Calculated properties

Compound, Space group, Case, Method, Remark, Result, measured
CaMnO2, I41/amd, -, PBE, doubtful, hole conductivity effective mass (directional harmonic mean) 1.362 m₀, -
Ga₅AlPAs₅, P3m1, "uniaxially strained by +1.5% along [1-100], zero transverse strain", PBE, -, theoretical minimum direct band gap 0.355 eV, -
LiAgCuTe₂, C2/m, -, SevenNet-0 (machine-learned potential), doubtful: it relaxed to a cell whose proportions differ from the given one's by over 8%, lowest zone-centre optic mode frequency (negative when imaginary) -36.67 cm-1, -
SnHgBi₄Te₈, -, 2D form, r2SCAN, -, theoretical bandgap 0.42 eV, -
Ga₂ScB₃As₆, P3m1, -, LDA, -, D(E) averaged from about 0.4 eV below to about 0.4 eV above EF 0.465 states/eV per atom, -
Ge2PBr, -, "sheet, -2% biaxial strain in its plane", LDA, -, E_vac − E_CBM 4.55 eV, -
KTaO3, R-3, -, SevenNet-l3i5 (machine-learned potential), -, V/N 15.7 Å³/atom, "KTaO3 (Pm-3m): volume = 12.69 Å³/atom (298 K, diffraction)"
GaBP₂, P3m1, -1.6% (0001) biaxial strain, PBE+D3(BJ), doubtful: the gap is so narrow that the bands may be inverted, electron band mass 0.31 m₀, -
MoNiSi₂, P2₁, -, PET-OMat-S (machine-learned potential), -, GH 71.92 GPa; VRH-averaged elastic modulus E 190.6 GPa; ν_VRH 0.325; polycrystalline longitudinal sound velocity 6.455 km s⁻¹; polycrystalline transverse sound velocity 3.288 km s⁻¹; Debye temperature from elastic constants 464.7 K, -
zinc metasilicate, R32, +2.4% uniaxial deformation along [0001], SevenNet-0 (machine-learned potential), -, energy difference ΔE with respect to the unstrained lattice 5.296 meV per atom; applied uniaxial stress (σ > 0 for tension) 7.796 GPa, -
elemental iron, Fm-3m, -, LDA, doubtful, C44 282.2 GPa; ν_VRH 0.259; polycrystalline longitudinal sound velocity 8.031 km s⁻¹; polycrystalline transverse sound velocity 4.581 km s⁻¹; Debye temperature from elastic constants 711.9 K, "Fe (Im-3m): transverse speed of sound = 3.26 km/s; Fe (phase not stated): longitudinal speed of sound = 5.95 km/s (polycrystal, 293 K, isotropic, unbounded solid); Fe (α, Im-3m): Debye temperature = 467 K (bulk); Fe (α, bcc, Im-3m): Poisson's ratio = 0.28"
wurtzite SiGe, P63mc, -, PW91, -, V/N 22.0 Å³/atom, -
Pd₂Co₂SeSTe₂, P3m1, -, PBE, -, V/N 17.8 Å³/atom, -
tungsten triselenide, P4/nmm, -, rev-vdW-DF2, without LO-TO splitting, highest optical phonon frequency at Γ 328 cm-1, -
In₄PSb₃, P-4m2, -, WC, -, theoretical bandgap 0.00 eV, -
W4S7Se, P3m1, -, GLLB-SC, -, electron band mass 0.57 m₀, -